Simulation summary

Q: What does DFT (r2SCAN) give for La2Fe17C2 (space group C2/m)?
A: The average volume per atom is 13.4 Å3/atom.

Task: estimate the DFT (r2SCAN) result for C54 TiGe2 (space group Fddd).
Answer: average volume per atom 15.8 Å3/atom
As measured, it has a volume of 15.97 Å³/atom (diffraction).

Q: What does DFT (r2SCAN) give for MgInGa3 (space group P2_1/c)?
A: The average volume per atom is 20.7 Å3/atom.

Task: estimate the DFT (r2SCAN) result for Sr4Th3PuN8 (space group R-3m).
Answer: average volume per atom 17.9 Å3/atom

Q: What does DFT (r2SCAN) give for NiPt3B2 (space group Pm)?
A: The average volume per atom is 12.2 Å3/atom.

Task: estimate the DFT (r2SCAN) result for La5Ge2Bi (space group I4/mcm).
Answer: average volume per atom 31.9 Å3/atom

Q: What does DFT (r2SCAN) give for SrMgPt2Zn (space group I-4m2)?
A: The average volume per atom is 20.5 Å3/atom.

Task: estimate the DFT (r2SCAN) result for NbV2Au2 (space group I4/mmm).
Answer: average volume per atom 16.3 Å3/atom

Q: What does r²SCAN+rVV10 give for TaRuS4 (space group Pmn2_1)?
A: The average volume per atom is 18.9 Å3/atom.

Task: estimate the DFT (r2SCAN) result for V2Fe (space group I4/mmm).
Answer: average volume per atom 12.8 Å3/atom

Task: estimate the DFT (r2SCAN) result for Zr4Cu3Au (space group Pmm2).
Answer: average volume per atom 18.2 Å3/atom

Q: What does DFT (r2SCAN) give for ScZn2Al2 (space group I4/mmm)?
A: The average volume per atom is 17.0 Å3/atom.

Q: What does DFT (r2SCAN) give for Dy4CoCd (space group F-43m)?
A: The average volume per atom is 24.7 Å3/atom.

Task: estimate the r²SCAN+rVV10 result for Tl2AuBr4 (space group P4/mmm).
Answer: average volume per atom 33.6 Å3/atom

Q: What does r²SCAN+U give for Rb2UBrCl6 (space group P1)?
A: The average volume per atom is 41.0 Å3/atom.

Q: What does DFT (r2SCAN) give for Y2Pd4InGa3 (space group P-4m2)?
A: The average volume per atom is 18.9 Å3/atom.

Task: estimate the DFT (r2SCAN) result for La2RhAu (space group Amm2).
Answer: average volume per atom 25.7 Å3/atom

Q: What does DFT (r2SCAN) give for NiRhSn4 (space group P4/mmm)?
A: The average volume per atom is 20.6 Å3/atom.

Task: estimate the DFT (r2SCAN) result for Ba2Sr6In (space group Pm).
Answer: average volume per atom 55.2 Å3/atom

Task: estimate the DFT (r2SCAN) result for HoTaO4 (space group P2/c).
Answer: average volume per atom 12.1 Å3/atom

Q: What does r²SCAN+rVV10 give for La2GaBi (space group Cmcm)?
A: The average volume per atom is 32.8 Å3/atom.

Q: What does r²SCAN+rVV10 give for Fr5CuBi2 (space group R-3m)?
A: The average volume per atom is 47.4 Å3/atom.

Q: What does DFT (r2SCAN) give for IrPtSi2 (space group Pmc2_1)?
A: The average volume per atom is 14.6 Å3/atom.

Q: What does r²SCAN+rVV10 give for Rb2Ce2PaSe6 (space group C2/m)?
A: The average volume per atom is 35.1 Å3/atom.